formula & symmetry & case & expt. & theory & remark & result \\
\hline
beta-tin(IV) nitride & - & (0001) in-plane biaxial strain of -2% & unstrained Sn3N4 (Fd-3m): band gap 1.6 eV (powder, soft X-ray absorption and emission spectroscopy) & revPBE+D3(BJ) & doubtful: the gap is so narrow that the bands may be crossed or inverted & calculated electronic band gap 0.02 eV \\
rhombohedral Zn$_7$S$_4$Se$_3$ & R3m & R3m chemical order, 29% hetero-pairs & - & Stillinger-Weber (force field) & - & polycrystalline shear modulus in the Voigt-Reuss-Hill approximation 31.22 GPa; Hill-averaged Young's modulus 83.28 GPa; stiffness matrix element C11 125.3 GPa; stiffness matrix element C12 62.00 GPa; stiffness matrix element C13 60.13 GPa; stiffness matrix element C33 136.6 GPa \\
cubic Mn-Fe-Pd compound MnFePd$_6$ & Fm$\bar{3}$m & - & - & DFT (PBE) & - & volume per atom 14.9 Å^3/atom \\
trigonal GaB$_2$As$_2$Sb & P3m1 & - & - & DFT (PBE) & - & polycrystalline shear modulus in the Voigt-Reuss-Hill approximation 64.03 GPa; Hill-averaged Young's modulus 154.5 GPa; stiffness matrix element C11 171.2 GPa; stiffness matrix element C12 46.81 GPa; stiffness matrix element C13 35.62 GPa; stiffness matrix element C33 214.1 GPa \\